Calculated properties

crystal; space group; method; remark; result; lab value
ordered CdGa₀.₅Al₀.₅; C2/m, No. 12; r²SCAN; -; "mass density 6.768 g cm⁻³; mean NN distance 2.899 Å; unit-cell edge length a 10.74 Å; b lattice parameter 2.981 Å; cell parameter along the c axis 4.975 Å; lattice parameter β (conventional cell) 97.81 degrees"; -
NaCl-type SnS; -; PBEsol; -; "mass density 5.284 g cm⁻³; mean NN distance 2.872 Å; unit-cell edge length a 5.744 Å; average distance from the Sn site to its 6 nearest neighbors 2.872 Å"; "a = 5.8 Å (diffraction); SnS (orthorhombic, Pnma): density 5.2 g/cm³"
CaAg2TiS4; I-4; r²SCAN; -; "mass density 3.648 g cm⁻³; mean NN distance 2.401 Å; unit-cell edge length a 5.792 Å; cell parameter along the c axis 11.72 Å; average distance from the Ca site to its 4 nearest neighbors 2.708 Å"; -
W₆PtAl; Pm3̄, No. 200; r²SCAN; -; "mass density 17.71 g cm⁻³; mean NN distance 2.542 Å; unit-cell edge length a 4.990 Å; average distance from the W site to its 14 nearest neighbors 2.899 Å"; -
B₂PBi; R3m, No. 160; r²SCAN; -; "mass density 6.840 g cm⁻³; mean NN distance 2.052 Å; unit-cell edge length a 3.543 Å; cell parameter along the c axis 17.53 Å; average distance from the Bi site to its 4 nearest neighbors 2.288 Å"; -
ordered Nb₂Te₀.₂₅S₀.₇₅; I4mm, No. 107; r²SCAN+D3(BJ); -; "mass density 7.203 g cm⁻³; mean NN distance 2.605 Å; unit-cell edge length a 4.737 Å; cell parameter along the c axis 19.87 Å; mean Te–neighbor distance (5 nearest neighbors) 2.911 Å; mean S–neighbor distance (5 nearest neighbors) 2.551 Å"; -
Ni₃Al; I4/mmm, No. 139; PBEsol; -; "mass density 7.700 g cm⁻³; mean NN distance 2.468 Å; unit-cell edge length a 3.604 Å; cell parameter along the c axis 6.743 Å; average distance from the Ni site to its 8 nearest neighbors 2.468 Å"; Ni3Al (Pm-3m): density 7.5 g/cm³
Sr₆AlFeO₂; Fm3̄m, No. 225; PBEsol; doubtful; "mass density 4.061 g cm⁻³; mean NN distance 2.750 Å; unit-cell edge length a 10.16 Å; mean Al–neighbor distance (12 nearest neighbors) 3.591 Å; mean Fe–neighbor distance (12 nearest neighbors) 3.591 Å"; -
NiAgCu3Al2; Cm; r²SCAN; -; "mass density 7.613 g cm⁻³; mean NN distance 2.488 Å; unit-cell edge length a 9.248 Å; b lattice parameter 3.007 Å; cell parameter along the c axis 6.516 Å; lattice parameter β (conventional cell) 98.19 degrees"; -
Al8PAs7; R3m; r²SCAN; -; "mass density 3.545 g cm⁻³; mean NN distance 2.440 Å; unit-cell edge length a 3.997 Å; cell parameter along the c axis 78.33 Å; average distance from the Al site to its 4 nearest neighbors 2.448 Å"; -
MgZn₇S₄Se₄; P3m1, No. 156; r²SCAN; -; "mass density 4.468 g cm⁻³; mean NN distance 2.383 Å; unit-cell edge length a 3.926 Å; cell parameter along the c axis 25.78 Å; average distance from the Mg site to its 4 nearest neighbors 2.480 Å"; -
Mg₂Y₆GaSi₃; I4mm, No. 107; r²SCAN; -; "mass density 4.298 g cm⁻³; mean NN distance 3.064 Å; unit-cell edge length a 5.234 Å; cell parameter along the c axis 20.76 Å; mean Ga–neighbor distance (8 nearest neighbors) 3.115 Å; mean Si–neighbor distance (8 nearest neighbors) 3.080 Å"; -
ScCu₄Au; F4̄3m, No. 216; r²SCAN; -; "mass density 9.996 g cm⁻³; mean NN distance 2.579 Å; unit-cell edge length a 6.908 Å; average distance from the Cu site to its 6 nearest neighbors 2.442 Å"; -
AlB2-type BaGa₂; -; r²SCAN; -; "mass density 5.309 g cm⁻³; mean NN distance 2.904 Å; unit-cell edge length a 4.411 Å; cell parameter along the c axis 5.137 Å; average distance from the Ba site to its 12 nearest neighbors 3.617 Å"; a = 4.432, c = 5.082 Å (Guinier powder XRD)
Zr₄S₂Se₅Te; P3m1, No. 156; r²SCAN+D3(BJ); -; "mass density 5.174 g cm⁻³; mean NN distance 2.664 Å; unit-cell edge length a 3.776 Å; cell parameter along the c axis 24.73 Å; average distance from the Zr site to its 6 nearest neighbors 2.685 Å"; -
CaLa2TiO6; R-3; r²SCAN; -; "mass density 5.639 g cm⁻³; mean NN distance 2.079 Å; unit-cell edge length a 5.851 Å; cell parameter along the c axis 13.76 Å; average distance from the Ti site to its 6 nearest neighbors 1.968 Å"; -
In₅GaAs₃PSb₂; P1, No. 1; r²SCAN; -; "mass density 5.446 g cm⁻³; mean NN distance 2.585 Å; unit-cell edge length a 6.150 Å; b lattice parameter 6.151 Å; cell parameter along the c axis 9.709 Å; mean P–neighbor distance (4 nearest neighbors) 2.556 Å"; -
CsInW₂O₈; P3̄m1, No. 164; r²SCAN; -; "mass density 5.043 g cm⁻³; mean NN distance 1.922 Å; unit-cell edge length a 5.900 Å; cell parameter along the c axis 8.121 Å; average distance from the Cs site to its 20 nearest neighbors 3.641 Å"; -
Ba₂Ag₂Bi₂SeS₅; Pm, No. 6; HSE06; -; "mass density 5.924 g cm⁻³; mean NN distance 2.752 Å; unit-cell edge length a 8.585 Å; b lattice parameter 4.191 Å; cell parameter along the c axis 9.253 Å; lattice parameter β (conventional cell) 104.9 degrees"; -
Fe₄Cu₅; I4/mmm, No. 139; PBEsol; -; "mass density 8.806 g cm⁻³; mean NN distance 2.445 Å; unit-cell edge length a 7.983 Å; cell parameter along the c axis 3.202 Å; average distance from the Cu site to its 12 nearest neighbors 2.545 Å"; -
Ca₂SnO₄; Pbam, No. 55; r²SCAN; -; "mass density 4.790 g cm⁻³; mean NN distance 2.154 Å; unit-cell edge length a 5.745 Å; b lattice parameter 9.713 Å; cell parameter along the c axis 3.266 Å; average distance from the Ca site to its 6 nearest neighbors 2.382 Å"; a = 5.754, b = 9.702, c = 3.266 Å (diffraction, on the paper's own axes)
B6P2AsSb3; P3m1; r²SCAN; -; "mass density 5.171 g cm⁻³; mean NN distance 2.082 Å; unit-cell edge length a 3.483 Å; cell parameter along the c axis 17.33 Å; average distance from the B site to its 4 nearest neighbors 2.146 Å"; -
La₂PdCu; Fm3̄m, No. 225; r²SCAN; -; "mass density 7.570 g cm⁻³; mean NN distance 3.171 Å; unit-cell edge length a 7.324 Å; average distance from the Pd site to its 8 nearest neighbors 3.171 Å"; -
Ba₂Pt₃Ga; Pmm2, No. 25; PBEsol; -; "mass density 10.16 g cm⁻³; mean NN distance 2.750 Å; unit-cell edge length a 4.279 Å; b lattice parameter 4.527 Å; cell parameter along the c axis 7.839 Å; average distance from the Pt site to its 3 nearest neighbors 2.576 Å"; -